| Compound | Symmetry | measured | Theory | Volume [Å³ per atom] |
|---|---|---|---|---|
| KV4O10F | Cm | - | DFT-r2SCAN | 15.3 |
| Ti7Al | P-6m2 | - | DFT-r2SCAN | 17.0 |
| Sr2La3B24H4 | I4/mmm | - | DFT-r2SCAN | 10.4 |
| LaPaO4 | R-3m | - | DFT-r2SCAN | 14.2 |
| CaCu9Zn4 | I4/mcm | - | DFT-r2SCAN | 13.9 |
| B2 PdCu | - | volume = 13.34 Å³/atom (diffraction) | DFT-r2SCAN | 13.2 |
| CaSn3 | Pm-3m | volume = 26.49 Å³/atom (diffraction) | DFT-r2SCAN | 26.6 |
| CsBa2Ir | Cmcm | - | optB86b-vdW | 47.8 |
| Si2B7P7 | R3m | - | DFT-r2SCAN | 12.6 |
| MoRe3Os4 | P-6m2 | - | DFT-r2SCAN | 14.4 |
| beryllium chloride | I-43m | BeCl2 (Ibam): volume = 22.58 Å³/atom (diffraction) | PBE0 | 26.5 |
| K2SiC | Fd-3m | - | DFT-HSE06 | 33.3 |